Simulation summary

At the GAM level, hexagonal NbS in P6_3/mmc (initial structure: wurtzite) (remark: doubtful) shows a near-Fermi-level density of states (DOS, window half-width ≈ 0.2 eV) of 1.107 states/eV per atom.
At the r²SCAN level, rhombohedral As2CsK2MgRb in R3m shows a lowest q = 0 optical phonon frequency ν_opt (minus sign if imaginary) of 30.11 cm-1.
According to BEEF-vdW, cubic GaMn3N in Pm-3m has a degree of spin polarisation around EF of -28.89 % and a largest local spin magnetic moment μ_spin of 1.135 Bohr magnetons. In experiments on GaMn3N (Pm-3m), the ordered moment is 2.34 μB (cubic, for Mn, 4.2 K).
According to LDA, MoPt3 in P63/mmc has a near-Fermi-level density of states (DOS, window half-width ≈ 0.4 eV) of 0.827 states/eV per atom.
According to LDA, rhombohedral AlCl3 in R-3 (at 3 gigapascals) (remark: without LO-TO splitting) has a maximum zone-center phonon frequency (no LO-TO splitting) of 468 cm-1.
According to LDA, rhombohedral Ge2HfN8Si3 in R-3m has a ΔEf of -1.0 eV atom⁻¹.
At the r²SCAN50 level, BaY2O4 in Fd-3m shows an average volume per atom of 17 Å^3/atom.
At the PET-MAD-S 1.6+D3(BJ) (machine-learned potential) level, cubic CaF6Ti in Fm-3m shows an average volume per atom of 17 Å^3/atom. As measured, CaF6Ti (R-3m) has a volume of 16.99 Å³/atom (diffraction).
At the HSE level, Hf2NiGa3 in R-3m shows a calculated energy gap of 0.0 eV.
At the LDA level, MgHfPtZn in F-43m shows a near-Fermi-level density of states (DOS, window half-width ≈ 0.2 eV) of 0.428 states/eV per atom, a mean Fermi speed of 4.230 10⁵ m/s, a Voigt–Reuss–Hill shear modulus of 63.00 GPa, a Young's modulus (Voigt–Reuss–Hill average) of 166.8 GPa, a second-order elastic constant C11 of 200.7 GPa and a second-order elastic constant C12 of 136.0 GPa.
At the GGA-PBEsol level, Au2Hg2Sc2TeS5 in P1 (remark: doubtful: two programs disagree under PBEsol) shows a harmonic mean of the directional hole effective masses of 1.207 m_0.
According to r²SCAN+SOC, SrAl2Zn2Ga2 in R-3m (on the lattice of SrMg2Zn2Ga2) has a near-Fermi-level density of states (DOS, window half-width ≈ 0.2 eV) of 0.302 states/eV per atom.
At the GGA-PBEsol level, rhombohedral O12WY6 in R-3 (under uniaxial strain of +2.4% in the [0001] direction, other dimensions fixed) (remark: without LO-TO splitting) shows a maximum zone-center phonon frequency (no LO-TO splitting) of 760 cm-1.
According to r²SCAN, Ru2Pt in Immm (remark: without LO-TO splitting) has a maximum zone-center phonon frequency (no LO-TO splitting) of 208 cm-1.
According to r²SCAN, tetragonal MgO3Zn2 in I-4m2 (-1.5% (110) biaxial strain) has an out-of-plane strain ε⊥ for the (110) orientation of 2.178 %.
According to r²SCAN+D4, tetragonal CuLa2LiO2S2 in P-4m2 (-1.6% (100) biaxial strain) has an E(ε) − E(0) of 4.681 meV per atom and a mean in-plane stress σ∥ (positive = tensile) of -2.838 GPa.